Calculated properties

Compound; Space group; Case; Theory; Remark; Bulk modulus B0 [GPa]; measured
BaAu2SnSeO3; P1; -; SevenNet-0 (machine-learned potential); -; 25; -
RbMgSb (rubidium magnesium antimonide); P4/nmm; -; GGA-PBEsol; -; 22; -
Al13C2 (aluminum carbide); R-3m; -; PET-MAD-S 1.6 (machine-learned potential); -; 69; -
ZrCoNiCu; Pmmm; -; HSEsol; -; 190; -
Nb-Mo-Ru compound Nb3MoRu2; P4/mmm; -; BEEF-vdW; -; 223; -
CaB6 (calcium hexaboride); Pm-3m; -; PET-MAD-S 1.6 (machine-learned potential); -; 139; bulk modulus = 170 GPa (powder, synchrotron XRD in a diamond anvil cell at room temperature)
Sc2AlSb; Cmcm; -; r²SCAN; -; 67; -
Hf3Ti3CoSeS; P-6; -; HSE06; -; 153; -
Ca2Sc3Se6 (calcium scandium selenide); C2/m; -; r²SCAN; -; 56; -
ZrCd2Sb (zirconium cadmium antimonide); I-4m2; with the lattice vectors of ZrZn2Sb; PET-OMAD-S (machine-learned potential); -; 183; -
Ca-Au compound CaAu2; P6/mmm; -; GGA-PBEsol; -; 70; -
LaFI2; P63/mmc; -; PBEsol+D3(BJ); -; 42; -
Ba-Bi compound BaBi2; Fd-3m; -; GGA-PBEsol; -; 41; -
ThNF (thorium nitride fluoride); R-3m; -; GGA-PBEsol; -; 147; -
Zr2V2C3N; R-3m; with the lattice vectors of Ti2V2C3N; r²SCAN; -; 461; -
VTa5C6; C2/m; -; PET-MAD-S 1.6 (machine-learned potential); -; 258; -
PdCo2RhO6 (palladium cobalt rhodium oxide); R3; R3 site ordering, fraction of unlike pairs = 50%; CHGNet 0.3.0 (machine-learned potential); -; 139; -
Pt-Pd-Al compound PtPd2Al; Fmmm; -; EAM (force field); doubtful; 202; -
Ta-Mo-Al-Co compound Ta2MoAl7Co; Cm; -; r²SCAN; -; 153; -
Ti3Fe2Pd; P4/mmm; -; EAM (force field); -; 137; -
Nb-Co-Ni-Cu compound Nb4Co3Ni3Cu2; Pm; -; PET-OMat-S (machine-learned potential); -; 187; -
AsNO; I212121; -; SevenNet-l3i5 (machine-learned potential); -; 40; -
Cu2SiS2Te; Imm2; with the lattice vectors of Cu2GeS2Te; PET-OMAD-S (machine-learned potential); -; 63; -
NaMgBiI6 (sodium magnesium bismuth iodide); P312; -; GGA-PBEsol; -; 15; -